CaAgBi [P-6m2, hexagonal] by PET-OMat-S (machine-learned potential) -> Hill shear modulus 18.03 GPa, Young's modulus E in the Hill approximation 46.77 GPa, elastic modulus C11 84.88 GPa, elastic modulus C12 44.56 GPa, elastic modulus C13 21.10 GPa, elastic modulus C33 40.09 GPa
AlIn4Sb3As2 [R3m] by DFT (PBEsol) -> ΔH_f -0.12 eV/atom
Ga4NP2As [Pm, monoclinic] by GFN1-xTB (tight binding) -> Hill shear modulus 37.63 GPa, Young's modulus E in the Hill approximation 95.54 GPa, Hill-averaged Poisson ratio 0.269, H_V (empirical estimate) 5.683 GPa, longitudinal sound speed in the polycrystalline material 5.210 km/s, polycrystalline transverse sound velocity 2.927 km/s
InSH [Pm, monoclinic], +2% uniaxial strain along [001], other dimensions held by r2SCAN+D4 -> m_e* 0.32 mₑ
Cu5Al2 [I4/mmm, tetragonal], at 2.5 GPa by OFR2 -> electronic density of states near the Fermi level (within about 0.2 eV) 0.258 states/eV per atom
Au5Al3 [Cmmm, orthorhombic] by DFT (r2SCAN) -> calculated E_gap 0.00 eV
C8H12 [C2/c] by HSE06+D3(BJ) -> volume 8.4 Å³/atom [expt.: volume 7.89 Å³/atom (133 K, diffraction)]
AuCd4 [I4/mmm] by DFT (r2SCAN) -> electronic density of states near the Fermi level (within about 0.2 eV) 0.362 states/eV per atom
Ta2Ti3 [C2/m, monoclinic] by MACE-MPA-0 (machine-learned potential) (remark: doubtful: it relaxed to a cell whose proportions differ from the given one's by over 8%) -> softest optical mode frequency at q = 0 (negative if unstable) 71.29 cm-1
HfZr3P4 [P-6m2, hexagonal], P-6m2 order with 15% unlike pairs by DFT (PBEsol) -> ΔH_f -1.47 eV/atom
Cu3Au-type Pd3Sn, -3% biaxial strain in the (001) plane by TM -> elastic strain energy 24.40 meV/atom, half-trace of the in-plane stress tensor (compression negative) -8.454 GPa
PtRhCo8 [P4/m], +3% biaxial strain in the (001) plane, other dimensions held by SevenNet-l3i5 (machine-learned potential) -> elastic strain energy 22.89 meV/atom, half-trace of the in-plane stress tensor (compression negative) 9.847 GPa
Be3ZnTe3S [R3m, rhombohedral] by DFT (r2SCAN) -> calculated E_gap 2.19 eV
Li2MgI4 [Cmmm, orthorhombic] by DFT (LDA) -> ΔH_f -1.56 eV/atom
CdGa4As4Se [Cm] by SevenNet-0 (machine-learned potential) -> ΔH_f -0.39 eV/atom
Ac2HfN2O2 [I4/mmm, tetragonal] by mBEEF -> volume 16.2 Å³/atom